## L12 Ag3In, -1% biaxial strain in the (001) plane
DFT (PBEsol) results
remark: doubtful: the k-mesh, or the interpolation on it, may be too coarse
ΔE vs. the undeformed cell: -0.855 meV/atom
average in-plane stress (tensile positive): 0.157 GPa

## cubic lutetium dihydride, +2.25% biaxial strain in the (001) plane
r2SCAN meta-GGA results
intrinsic resistivity at 300 K: 15.1 μΩ cm
lab value: unstrained LuH2 (cubic fluorite, Fm-3m): resistivity 9.3 μΩ cm (295 K, four-probe resistivity)

## MgZn2O3 [#119], +4.5% uniaxial strain along [001]
DFT (PBEsol) results
volume: 11.9 Å³ per atom

## zinc monoselenide, at 1 GPa
PET-OMat-S (machine-learned potential) results
volume: 23.2 Å³ per atom
lab value: ZnSe (F-43m) at ambient pressure: volume 22.76 Å³/atom (diffraction)